IrGe4 (#152), Lu incorporated on the Ir sublattice (LuIr), 1-in-6 replacement by r2SCAN meta-GGA -> ΔE_sub 2.05 eV
FrPbBi (010) surface (#44), film 10.8 angstroms in thickness by DFT (PBEsol) (remark: doubtful: the gap is so narrow that the bands may be crossed or inverted) -> calculated min. direct gap 0.161 eV
WIr5Al4 (101) surface (#123), film 11.4 angstroms in thickness by SG4 (remark: doubtful: it includes the strain energy of another functional's geometry) -> E_surf 3.14 J/m2
CsMo3Te3 (#176) by DFT (PBEsol) -> K0 27 GPa
PbSn2HgTe4 (#10) by r2SCAN meta-GGA -> enthalpy of formation -0.26 eV atom⁻¹
In2AsSb (110) surface (#26), film 11.6 angstroms in thickness by HSEsol -> calculated min. direct gap 1.049 eV [experimental value: InAs0.50Sb0.50 (alloy, zinc blende, F-43m): band gap 0.11 eV (film, 5 K, magneto-infrared transmission)]
In2Al3P2As3 (Cm), neutral Al vacancy (next to 2 As and 2 P), 30-atom cell, from the pure elements by PET-OMat-S (machine-learned potential) -> E_form 4.19 eV
V4WRu (100) surface (#65), film 4.2 angstroms in thickness by DFT (PBEsol) -> WF 4.65 eV
Pt6Ga8Si (#148) by DFT (PBEsol) (remark: without LO-TO splitting) -> ω_max(Γ) 322 1/cm
Ir5CoAl4, (110) thin film, thickness ~8 Å, Cu replacing the outermost Co atoms by HSE06 hybrid DFT -> WF 5.04 eV
Y4Rh (#122) by HISS (remark: doubtful) -> near-Fermi-level density of states (DOS, window half-width ≈ 0.4 eV) 0.726 states/eV per atom, electron spin polarization in an energy window around EF 9.91 %, highest spin moment of any atom 0.077 Bohr magnetons
Sc4TeSe3 (Pmmm), neutral Sc vacancy (site 3 of 3), 32-atom cell by r2SCAN+SOC -> near-Fermi-level density of states (DOS, window half-width ≈ 0.4 eV) 0.596 states/eV per atom
Hg5S2Se3 (#8) by Stillinger-Weber (force field) -> Debye characteristic temperature from elastic data 179.1 K
BaMgBiH (101) surface (#129), film 8.4 angstroms in thickness by HSE06 hybrid DFT -> E_surf 0.54 J/m2
Ta3Ru2Al (#123), neutral missing Ru atom (VRu), 24-atom supercell by r2SCAN meta-GGA -> near-Fermi-level density of states (DOS, window half-width ≈ 0.4 eV) 0.670 states/eV per atom
CaMgSb (100) surface (#139), film 8.8 angstroms in thickness by r2SCAN+SOC -> calculated E_gap 0.00 eV